{"compound": "Cl6Cs2LiSc", "space_group": "Fm-3m, cubic", "method": "DD-RSH-CAM", "calculated band gap [eV]": 7.57}
{"compound": "N2WZr", "space_group": "P-6, hexagonal", "method": "HISS", "calculated band gap [eV]": 0.00}
{"compound": "Cd2InNaS2Se2", "space_group": "Fmm2, orthorhombic", "method": "WC", "calculated band gap [eV]": 1.11}
{"compound": "α-P2W", "system": "uniaxial strain ε = +3% along [100]", "expt.": "unstrained P2W (Cmc21): band gap = 0 eV (a metal, no gap)", "method": "HSE06", "calculated band gap [eV]": 0.00}
{"compound": "Ru2SiZr", "space_group": "Fm-3m, cubic", "system": "-3% axial strain along [001] at fixed cross-section", "method": "GW (G₀W₀@r2SCAN)", "calculated band gap [eV]": 0.46}
{"compound": "LiO", "space_group": "P-6m2, hexagonal", "expt.": "LiO (P63/mmc): optical gap = 3.0 eV (powder, 295 K, UV/Vis diffuse reflectance)", "method": "CAM-B3LYP", "calculated band gap [eV]": 7.58}
{"compound": "ordered Hf0.5Ti0.5Ge2", "space_group": "Amm2, orthorhombic", "system": "(001)-plane biaxial strain: +2.4%", "method": "LDA", "calculated band gap [eV]": 0.00}
{"compound": "Ba3O9SnTi2", "space_group": "P-3m1, trigonal", "method": "HSE12s", "calculated band gap [eV]": 4.41}
{"compound": "Cd3HgSe2Te2", "space_group": "P3m1, trigonal", "method": "HSE06", "calculated band gap [eV]": 0.65}
{"compound": "pyrochlore Lu2Ti2O7", "space_group": "Fd-3m", "system": "at 6 GPa", "method": "HSE06", "calculated band gap [eV]": 4.34}
{"compound": "AuBa2Cu", "space_group": "R3m, rhombohedral", "system": "in the unit cell of Ba2CuZn", "method": "r2SCAN+SOC", "calculated band gap [eV]": 0.00}
{"compound": "O4TiZn2", "space_group": "C2/m, monoclinic", "expt.": "O4TiZn2 (cubic inverse spinel, Fd-3m): optical gap = 3.44 eV (direct Tauc plot, phase assigned within multiphase powder, diffuse reflectance Tauc plot)", "method": "DD-RSH-CAM", "calculated band gap [eV]": 5.17}
{"compound": "Al4S2SeTe", "space_group": "R3m, rhombohedral", "system": "at a pressure of 1 GPa", "method": "r2SCAN+rVV10+SOC", "calculated band gap [eV]": 0.43}
{"compound": "Cu2Rb2SSe", "space_group": "Amm2, orthorhombic", "method": "r2SCAN+D3(BJ)", "calculated band gap [eV]": 1.76}
{"compound": "LaO4Ta", "space_group": "C2/c, monoclinic", "method": "HSE06", "calculated band gap [eV]": 5.69}
{"compound": "Co4NiSc5", "space_group": "P4/mmm, tetragonal", "system": "+2.4% axial strain along [100] at fixed cross-section", "method": "HISS", "calculated band gap [eV]": 0.00}
{"compound": "GeNi2Ti", "space_group": "P63/mmc, hexagonal", "system": "in the unit cell of ZrNi2Ge", "method": "PBEsol", "calculated band gap [eV]": 0.00}
{"compound": "MgMnC2O6", "space_group": "R-3", "method": "LDA", "calculated band gap [eV]": 2.46}
{"compound": "CdMgTe4Zn2", "space_group": "R3m, rhombohedral", "method": "r2SCAN-L", "calculated band gap [eV]": 1.25}
{"compound": "In4GaPAs4", "space_group": "Imm2", "system": "-2.4% uniaxial strain along [010]", "method": "r²SCAN", "calculated band gap [eV]": 0.25}
{"compound": "AsGa2InP2", "space_group": "I-4m2, tetragonal", "method": "HSE06", "calculated band gap [eV]": 1.61}
{"compound": "In4P3As", "space_group": "P-43m", "method": "HSE06", "calculated band gap [eV]": 1.15}
{"compound": "S4SrW", "space_group": "I41/a, tetragonal", "system": "in the unit cell of CaWS4", "method": "PBE0+SOC", "calculated band gap [eV]": 2.64}
{"compound": "ordered BaTe0.25Se0.75", "space_group": "R-3m, rhombohedral", "method": "HSE06", "calculated band gap [eV]": 2.47}